We ran DFT (PBE) on NiPdRu6Si4 (Pm, No. 6) (-0.75% biaxial strain in the (001) plane) and found that its average volume per atom is 13.1 Å³/atom.
We ran DFT (PBE) on a sheet of Sn2PtSSe5 (+4.5% biaxial strain in its plane) (remark: doubtful) and found that its VBM depth below vacuum is 6.00 eV.
We ran MACE-MPA-0 (machine-learned potential) on FeBiO2S (P4mm, No. 99) (remark: not the ground state) and found that its C44 is 23.25 GPa, its Poisson's ratio (Hill) is 0.347, its polycrystalline P-wave velocity is 5.041 km s⁻¹, its shear sound speed (polycrystalline) is 2.442 km s⁻¹ and its elastic Debye temperature θ_D is 319.1 K.
We ran DFT (PBE) on Au2Cs2I3Cl3 (Fmm2, No. 42) (+1.2% uniaxial strain along [001]) and found that its average volume per atom is 39.5 Å³/atom.
We ran DFT (PBE) on GeSi5N8 (Pm, No. 6) and found that its orientationally averaged effective hole mass (harmonic average) is 1.112 m_0.
When a sheet of Sb2SeTe2 is calculated with DFT (r2SCAN), the m_e* is 0.11 m_0.
We ran DFT (r2SCAN) on InPS4 (I-4, No. 82) (-0.75% biaxial strain in the (100) plane) and found that its softest optical mode frequency at q = 0 (negative if unstable) is 84.01 cm^-1, its average high-frequency dielectric constant is 5.164 and its zero-frequency electronic refractive index (directional average) is 2.272. Experimentally, unstrained InPS4 (I-4) has a refractive index of 2.4159 (at 643.8 nm, along c).
We ran DFT (PBE) on Zn5S4Se (Immm, No. 71) and found that its crystallographic density D_x is 5.156 g/cc, its mean nearest-neighbour (NN) spacing is 2.528 Å, its lattice parameter a is 3.631 Å, its b is 5.178 Å, its lattice parameter c is 18.30 Å and its mean bond length between the Zn site and its 6 nearest neighbours is 2.583 Å.
We ran HSE06@PBE on Al2GaN3 (Immm, No. 71) (-0.8% uniaxial strain along [100]) and found that its computed min. direct gap is 4.214 eV. Experiment gives Al2GaN3 (alloy, P63mc) a band gap of 4.87 eV (film, optical transmittance and reflectance).
When hcp Co (P63/mmc) is calculated with DFT (PBE), the softest optical mode frequency at q = 0 (negative if unstable) is 151.1 cm^-1.
We ran DFT (PBEsol) on CoWHf (Fmmm, No. 69) (+1.5% biaxial strain in the (100) plane, other dimensions held) and found that its mean nearest-neighbour (NN) spacing is 2.568 Å, its minimum first-shell coordination distance d_min of Co is 2.458 Å and its longest Co bond length in the first coordination shell is 2.633 Å.
When BiSbTe3 (Cc, No. 9) is calculated with DFT (PBE), the computed min. direct gap is 0.486 eV.